r2SCAN gives NiSiP2 (P-4m2) (+1% biaxial strain in the (001) plane, other dimensions held) an average nearest-neighbour interatomic distance of 2.218 angstrom, a minimum distance from Ni to its nearest neighbors of 2.204 angstrom and a distance from Ni to its farthest first-shell neighbor of 2.204 angstrom.
PET-OMAD-S+D3(BJ) (machine-learned potential) predicts that LiYBr₄ (P2/m, No. 10) has a lowest zone-center optical phonon frequency (negative if imaginary) of 51.74 cm^-1.
LDA predicts that Y₂Co₅Sb₂ (P4/mmm, No. 123) has a local orbital moment on the most magnetic species of 0.059 Bohr magnetons, a Hill-averaged Poisson ratio of 0.406, an aggregate compressional wave velocity VP of 4.484 km s⁻¹, a S-wave velocity of the polycrystalline material of 1.782 km s⁻¹ and a θD^el of 238.2 K.
SevenNet-l3i5 (machine-learned potential) predicts that hexagonal yttrium disilicide (uniaxial strain ε = +1% along [0001]) has an E(ε) − E(0) of 0.664 meV per atom and a longitudinal stress in uniaxial tension (+) or compression (−) of 1.103 GPa.
RS-DDH gives C₃₈H₄₀Cl₆N₆O₂S₂ (P-1, No. 2) a calculated VBM–CBM gap of 1.5 eV.
In the lab, Ni3Sn (P63/mmc) at ambient pressure shows a band gap of 0 eV (metallic, no gap). v2-sregTM predicts that high-temperature cubic Ni₃Sn (at 4 gigapascals) has a calculated VBM–CBM gap of 0.0 eV.
r2SCAN predicts that CuHgAlTe₃ (Cm, No. 8) has a calculated density of 6.248 g/cm3, an average nearest-neighbour interatomic distance of 2.621 angstrom, an a-axis length of 14.53 angstrom, a lattice parameter b of 4.368 angstrom, a lattice parameter c of 6.250 angstrom and a ∠(a, c) of the conventional cell of 115.4 degrees.
PBEsol gives Mg4HgS5 (R-3m) a strong-absorption onset (α = 10 μm⁻¹) of 2.743 eV, a power reflection coefficient at 589 nm of 26.20 %, an optical constant n at 589 nm of 3.096, an extinction coefficient at 589 nm of 0.054, an optical constant n at 193 nm of 2.271 and an extinction coefficient at 193 nm of 1.964.
PBEsol gives Zr₃W₂ (I4/mmm, No. 139) an atomic volume of 19 Å3/atom.
PBEsol gives Sr4Au3Sb (I4/mmm) a calculated density of 7.901 g/cm3, an average nearest-neighbour interatomic distance of 3.278 angstrom, an a-axis length of 5.414 angstrom, a lattice parameter c of 15.25 angstrom and an average Sr-site bond length (14 nearest neighbors) of 3.530 angstrom.
MACE-MPA-0 (machine-learned potential) gives La2Co2O5 (Pbam) (remark: doubtful: it relaxed to a cell whose proportions differ from the given one's by over 8%; without LO-TO splitting) a top zone-centre optical mode of 449 cm^-1.
PBEsol predicts that Ba₂SrCaTe₄ (P2/m, No. 10) (remark: doubtful) has a me* of 0.35 m₀.
SevenNet-0 (machine-learned potential) gives BaHSeI (P6₃mc, No. 186) an elastic stiffness constant C44 of 2.01 GPa, a Hill-averaged Poisson ratio of 0.407, an aggregate compressional wave velocity VP of 2.230 km s⁻¹, a S-wave velocity of the polycrystalline material of 0.883 km s⁻¹ and a θD^el of 89.23 K.
Experimentally, HgSe (zinc blende, F-43m) at ambient pressure has an electron mass of 0.03 m_e. r2SCAN+D3(BJ) gives cinnabar-type HgSe (P3221) (at 1 GPa) a me* of 0.60 m₀.
DD-RSH-CAM gives LaLuAl₂O₆ (P-3m1, No. 164) (at 20 gigapascals) a calculated direct gap Eg,dir of 7.419 eV.
r2SCAN gives CoPt3 (P4/nmm) (remark: doubtful: it includes the strain energy of another functional's geometry) a ΔHf of 0.0 eV/atom.